Q: What does PBE+D3(BJ) give for Bi2 La1 Li3 in P-3m1 (-2% equibiaxial strain in (0001)) (remark: without LO-TO splitting)?
A: The highest phonon wavenumber at q = 0 (without LO–TO splitting) is 407 cm^-1.

Task: estimate the rigid-ion Morse (force field) result for Sr2ZrSnO6 in I4/m (remark: without LO-TO splitting).
Answer: highest phonon wavenumber at q = 0 (without LO–TO splitting) 903 cm^-1

Q: What does MACE-MPA-0 (machine-learned potential) give for Rh1 Y2 Zn1 in P4/mmm ((001) biaxial strain, ε∥ = +3%, ε⊥ = 0) (remark: without LO-TO splitting)?
A: The highest phonon wavenumber at q = 0 (without LO–TO splitting) is 148 cm^-1.

Task: estimate the PBE result for Fe2 Mn1 in P-3m1 (remark: without LO-TO splitting).
Answer: highest phonon wavenumber at q = 0 (without LO–TO splitting) 308 cm^-1

Q: What does PBEsol give for Li2 Nb1 Se2 in P-4m2 (remark: without LO-TO splitting)?
A: The highest phonon wavenumber at q = 0 (without LO–TO splitting) is 415 cm^-1.

Task: estimate the PBE result for Li3Bi in P63/mmc (-0.8% uniaxial strain along [0001]) (remark: without LO-TO splitting).
Answer: highest phonon wavenumber at q = 0 (without LO–TO splitting) 405 cm^-1

Task: estimate the PET-OMat-S (machine-learned potential) result for a 2D slab of Ge1 Se1 (biaxially strained in plane by -1.5%) (remark: without LO-TO splitting).
Answer: highest phonon wavenumber at q = 0 (without LO–TO splitting) 228 cm^-1

Task: estimate the PBE result for Ag1 As1 Ca1 in P-62m ((0001) biaxial strain, ε∥ = +1.6%, ε⊥ = 0) (remark: without LO-TO splitting).
Answer: highest phonon wavenumber at q = 0 (without LO–TO splitting) 216 cm^-1

Task: estimate the PBE result for Mg1 O2 Zn1 in P-4m2 ((001) biaxial strain, ε∥ = +1%, ε⊥ = 0) (remark: without LO-TO splitting).
Answer: highest phonon wavenumber at q = 0 (without LO–TO splitting) 499 cm^-1

Task: estimate the SevenNet-l3i5 (machine-learned potential) result for O5 Si1 W1 in I4mm (remark: without LO-TO splitting).
Answer: highest phonon wavenumber at q = 0 (without LO–TO splitting) 1019 cm^-1

Q: What does MACE-MPA-0+D3(BJ) (machine-learned potential) give for In6 N8 Si1 Zn1 in Pm (remark: without LO-TO splitting)?
A: The highest phonon wavenumber at q = 0 (without LO–TO splitting) is 768 cm^-1.

Task: estimate the PET-MAD-S 1.6 (machine-learned potential) result for BaGe6N8 in Imm2 (remark: without LO-TO splitting).
Answer: highest phonon wavenumber at q = 0 (without LO–TO splitting) 901 cm^-1

Task: estimate the PBEsol result for Nb3AsP2 in C2 (remark: without LO-TO splitting).
Answer: highest phonon wavenumber at q = 0 (without LO–TO splitting) 403 cm^-1

Task: estimate the PBEsol result for Co1 Se1 in P63/mmc (uniaxial strain ∥ [0001]: -3.6%, transverse dimensions constant) (remark: without LO-TO splitting).
Answer: highest phonon wavenumber at q = 0 (without LO–TO splitting) 308 cm^-1

Q: What does PBE give for Mg1 O4 Zn3 in Pmm2 (+1.5% equibiaxial strain in (001)) (remark: without LO-TO splitting)?
A: The highest phonon wavenumber at q = 0 (without LO–TO splitting) is 527 cm^-1.

Q: What does PBEsol give for Ag1 Hg1 N1 in P-6m2 (remark: without LO-TO splitting)?
A: The highest phonon wavenumber at q = 0 (without LO–TO splitting) is 597 cm^-1.

Task: estimate the PBEsol result for Sn2GeSi5 in P3m1 (remark: without LO-TO splitting).
Answer: highest phonon wavenumber at q = 0 (without LO–TO splitting) 454 cm^-1

Q: What does PBEsol give for NaSbTe2 in R-3m (+3.6% uniaxial strain along [0001]) (remark: without LO-TO splitting)?
A: The highest phonon wavenumber at q = 0 (without LO–TO splitting) is 166 cm^-1.

Q: What does PBE give for TiSi2O6 in C2 (-0.75% biaxial strain in the (001) plane) (remark: without LO-TO splitting)?
A: The highest phonon wavenumber at q = 0 (without LO–TO splitting) is 1083 cm^-1.

Q: What does MACE-MPA-0 (machine-learned potential) give for a 2D slab of Ge2 P2 Te1 (biaxially strained in plane by +2.4%) (remark: without LO-TO splitting)?
A: The highest phonon wavenumber at q = 0 (without LO–TO splitting) is 302 cm^-1.

Q: What does PBEsol give for Al1 As1 Ga1 Sb1 in P3m1 ([1-100]–[0001] shear strain: +5.4%) (remark: without LO-TO splitting)?
A: The highest phonon wavenumber at q = 0 (without LO–TO splitting) is 353 cm^-1.

Q: What does MACE-MPA-0 (machine-learned potential) give for Cu2 Ru3 in P-3m1 (remark: without LO-TO splitting)?
A: The highest phonon wavenumber at q = 0 (without LO–TO splitting) is 259 cm^-1.

Task: estimate the LDA result for BP in Fmm2 (remark: without LO-TO splitting).
Answer: highest phonon wavenumber at q = 0 (without LO–TO splitting) 984 cm^-1
Experimentally, BP (zinc blende, F-43m) has a highest zone-centre phonon of 794 cm⁻¹ (300 K, Raman scattering).

Q: What does r2SCAN give for F3 Li1 Zn1 in Pm-3m (remark: without LO-TO splitting)?
A: The highest phonon wavenumber at q = 0 (without LO–TO splitting) is 716 cm^-1.

Task: estimate the MACE-MPA-0 (machine-learned potential) result for O6 Pb2 Sn1 Zr1 in I4mm (remark: without LO-TO splitting).
Answer: highest phonon wavenumber at q = 0 (without LO–TO splitting) 727 cm^-1

Q: What does rigid-ion Morse (force field) give for Ba2TiSnO6 in Fm-3m (+2.4% biaxial strain in the (001) plane) (remark: without LO-TO splitting)?
A: The highest phonon wavenumber at q = 0 (without LO–TO splitting) is 777 cm^-1.

Task: estimate the PBEsol result for Ag1 As1 Br2 Sn2 in P-6m2 (remark: without LO-TO splitting).
Answer: highest phonon wavenumber at q = 0 (without LO–TO splitting) 162 cm^-1

Q: What does PBEsol give for half-Heusler ScAuSn in F-43m (+3% uniaxial strain along [001]) (remark: without LO-TO splitting)?
A: The highest phonon wavenumber at q = 0 (without LO–TO splitting) is 207 cm^-1.

Q: What does PET-MAD-S 1.6 (machine-learned potential) give for AlBN2 in R3m (-0.5% biaxial strain in the (0001) plane) (remark: without LO-TO splitting)?
A: The highest phonon wavenumber at q = 0 (without LO–TO splitting) is 1050 cm^-1.

Task: estimate the PBEsol result for Ga1 In1 N4 Sc2 in I4/mmm (remark: without LO-TO splitting).
Answer: highest phonon wavenumber at q = 0 (without LO–TO splitting) 521 cm^-1

Task: estimate the PBEsol result for Al1 In1 N2 in R-3m (-0.5% equibiaxial strain in (0001)) (remark: without LO-TO splitting).
Answer: highest phonon wavenumber at q = 0 (without LO–TO splitting) 613 cm^-1

Task: estimate the PBEsol result for Hf1 Zr1 in R-3m (remark: without LO-TO splitting).
Answer: highest phonon wavenumber at q = 0 (without LO–TO splitting) 129 cm^-1